Simulation summary

vacancy-ordered double perovskite Cs2PtCl6 [Fm-3m], -0.5% uniaxial strain along [111] by PBEsol => CBM effective mass 0.82 m0
ordered Mg0.25Zn0.75Se [No. 221] by LDA => ΔE_f -0.61 eV/atom
B3 zinc(II) oxide by PBE0@PBE => calculated E_gap 3.16 eV; vs measured: band gap 3.27 eV (zinc blende)
titanium iridium platinum silicide Ti2IrPtSi4 [No. 6], uniaxial strain ∥ [010]: +0.5% by PET-MAD-S 1.6 (machine-learned potential) => volume per atom 14.6 Å³/atom
Mn4O3S3 [No. 155], -1.5% (0001) biaxial strain by r2SCAN => maximum local spin moment 4.186 μ_B
ordered Ba0.5Ca0.5TiO3 [No. 123] by GLLB-SC => calculated E_gap 3.87 eV
alpha-beryllia, +2.4% (10-10) biaxial strain by PBEsol => lattice parameter c 4.483 Å, mass density 2.908 g cm⁻³, average nearest-neighbor distance 1.649 Å, shortest bond length from Be to its first coordination sphere 1.649 Å, longest Be–neighbour distance in the first coordination sphere 1.688 Å, (10-10) out-of-plane strain -1.124 %; vs measured: unstrained BeO (alpha, P63mc): a = 2.698, c = 4.377 Å (298 K); unstrained BeO (wurtzite, P63mc): density 3.01 g/cm³ (X-ray density)
ordered MoS1.5Se0.5 [No. 156] by LDA => volume per atom 17.5 Å³/atom
cobalt tin hydride CoSnH3 [No. 63], uniaxial strain ∥ [001]: +3% by PBE+D3(BJ) => electronic DOS in a window of about ±0.2 eV centered on the Fermi energy 0.394 states/eV per atom, strain energy 2.136 meV atom⁻¹, stress along the uniaxial loading direction (positive for tension) 2.459 GPa
titanium ruthenium oxide TiRuO3 [No. 161] by SevenNet-l3i5 (machine-learned potential) => ΔE_f -1.89 eV/atom
ordered Si0.5Ge0.5 [No. 44] by PBE => lowest q = 0 optical phonon frequency ν_opt (minus sign if imaginary) 58.81 cm⁻¹
magnesia, +1.2% (111) biaxial strain by PET-OMAD-S (machine-learned potential) => volume per atom 9.6 Å³/atom; vs measured: unstrained MgO (Fm-3m): volume 9.34 Å³/atom (296 K, diffraction)
bismuth antimonide Bi3Sb5 [No. 160] by SevenNet-l3i5 (machine-learned potential) => ΔE_f -0.01 eV/atom
W3GeSi5 [No. 8], -2% (010) biaxial strain by PBEsol => longest Ge–neighbour distance in the first coordination sphere 2.642 Å, (010) out-of-plane strain 0.728 %
rock salt yttrium monoantimonide by CHGNet 0.3.0 (machine-learned potential) => volume per atom 30.0 Å³/atom; vs measured: volume 29.28 Å³/atom (diffraction)
La4B2N5 [No. 12], uniaxial strain ∥ [100]: +1.6% by PBEsol => longest La–neighbour distance in the first coordination sphere 3.006 Å, ⟨ε_⊥⟩ -0.429 %
hafnium tantalum tungsten carbide HfTaWC [No. 187] by MACE-MPA-0 (machine-learned potential) => lowest q = 0 optical phonon frequency ν_opt (minus sign if imaginary) 19.86 cm⁻¹
ordered MnIrSn0.5Si0.5 [No. 31] by PBE => longest Sn–neighbour distance in the first coordination sphere 2.900 Å
lanthanum manganese silicide LaMn2Si2 [No. 139], -3% (001) biaxial strain by PBEsol => (001) out-of-plane strain 3.493 %
MnFe2Ni9 intermetallic [No. 164], +1.5% (0001) biaxial strain by MEAM (force field) => volume per atom 11.5 Å³/atom
bismuth niobium selenide BiNbSe4 [No. 187] by TPSS (remark: doubtful: it includes the strain energy of another functional's geometry) => ΔE_f -0.37 eV/atom
Li2GeTeO6 [No. 146] by LAK => volume per atom 9.5 Å³/atom
Cr2CaGeO6 [No. 9] by r2SCAN => total magnetic moment per atom 0.60 μB/atom
tin lead silicide Sn4Pb9Si3 [No. 156] by PBEsol => ΔE_f 0.35 eV/atom
calcium diantimonide [No. 11] by PBE+D3 (remark: doubtful) => electronic DOS in a window of about ±0.2 eV centered on the Fermi energy 0.332 states/eV per atom
yttrium gallium aluminum nitride YGaAl6N8 [No. 12] by PBE (remark: doubtful: it includes the strain energy of another functional's geometry) => ΔE_f -1.14 eV/atom
Sb4P3Cl3 [No. 8] by MACE-MPA-0 (machine-learned potential) => G_VRH 4.12 GPa, VRH-averaged elastic modulus E 10.75 GPa
titanium tantalum vanadium sulfide Ti2TaVS8 [No. 35] by PBEsol => volume per atom 18.7 Å³/atom
TaW [Cmme], +0.5% biaxial strain in the (100) plane by PBEsol => volume per atom 16.7 Å³/atom
Cr2CN [No. 187], +1.2% (10-10) biaxial strain by PBEsol => volume per atom 8.1 Å³/atom
HgMgH3F [No. 38], under an applied pressure of 2 GPa by PBEsol => volume per atom 11.4 Å³/atom
YSbTe4 [No. 187], under an applied pressure of 1.5 GPa by WC => electronic DOS in a window of about ±0.2 eV centered on the Fermi energy 0.571 states/eV per atom